CsAuBr2Cl (Cm, No. 8), (100) biaxial strain, ε = +2% by PBEsol → a-axis length 10.66 Å, b 10.95 Å, c lattice constant 7.853 Å, ρ 5.364 g/cc, avg. NN distance r$_{NN}$ 2.686 Å, d$_{min}$(Cs–first shell) 3.761 Å
rhombohedral Bi2Se3 (R-3m) by PBE+D3(BJ) → a-axis length 4.145 Å, c lattice constant 28.42 Å, ρ 7.714 g/cc, avg. NN distance r$_{NN}$ 2.906 Å, minimum distance from Bi to any other atom 2.865 Å [observed: a = 4.14, c = 28.701 Å (rhombohedral, 300 K, hexagonal setting, powder XRD), density 7500 kg/m³]
PtNi$_{3}$Al$_{4}$ (Pm) by PBEsol → a-axis length 5.064 Å, b 3.924 Å, c lattice constant 5.341 Å, ρ 7.838 g/cc, avg. NN distance r$_{NN}$ 2.430 Å, lattice angle β of the conventional cell 107.0 degrees
ordered In$_{0.5}$Ga$_{0.5}$S$_{0.5}$Se$_{0.5}$ (R3m) by r2SCAN+D3(BJ) → a-axis length 3.805 Å, c lattice constant 24.30 Å, ρ 4.833 g/cc, avg. NN distance r$_{NN}$ 2.490 Å, d$_{min}$(Ga–first shell) 2.472 Å, maximum distance from Ga to its first-shell neighbors 2.614 Å